DFT results

1. AlBNP [P3m1], -2% (0001) biaxial strain: HSE06@PBE calculated band gap 1.67 eV
2. Li2InFeO4 [I-4m2], +3.6% shear strain between [100] and [001]: DFT-PBE calculated band gap 0.00 eV
3. ruthenium tribromide (RuBr3) [P6_3/mcm], -2.4% (0001) biaxial strain: r2SCAN+D3(BJ) calculated band gap 0.00 eV
4. Pb5SnGe6 [P-4m2]: DFT-PBE calculated band gap 0.00 eV
5. Fe3CrO6 [R3]: PBE+U calculated band gap 2.04 eV
6. AlAuS2 [P-3m1]: DFT-PBEsol calculated band gap 0.00 eV
7. Hf2Ti3CN4 [R3m], +2.25% shear strain between [0001] and [1-100]: DFT-PBE calculated band gap 0.00 eV
8. Tl-1201 (TlCuBa2O5): DFT-PBE calculated band gap 0.00 eV
9. PbO, sheet: DFT-HSE06 calculated band gap 3.55 eV
10. ZrHfGeN [R3m]: DFT (LDA) calculated band gap 0.00 eV
11. Ga2Te2S, sheet: HSEsol calculated band gap 0.00 eV
12. CuNiTi2 [P2_1/m], +0.75% axial strain in the [001] direction: DFT-PBE calculated band gap 0.00 eV
13. SnZrHfSe6 [P3m1]: GW (G0W0@PBE) calculated band gap 1.08 eV
14. B1 carborundum, +2.4% axial strain in the [111] direction: DFT-r2SCAN calculated band gap 0.00 eV [lab value: unstrained SiC (4H polytype, P63mc): band gap = 3.26 eV]
15. GaInO3 [R32], -1.5% (10-10) biaxial strain: HSE06@PBE calculated band gap 2.98 eV [lab value: unstrained GaInO3 (β-Ga2O3 type, C2/m): band gap = 3.3 eV (approximate)]
16. sodium iodide (NaI) [Fm-3m], -3% axial strain in the [111] direction: HSEsol calculated band gap 4.54 eV [lab value: unstrained NaI (rock salt, Fm-3m): band gap = 5.9 eV (mostly low-temperature values)]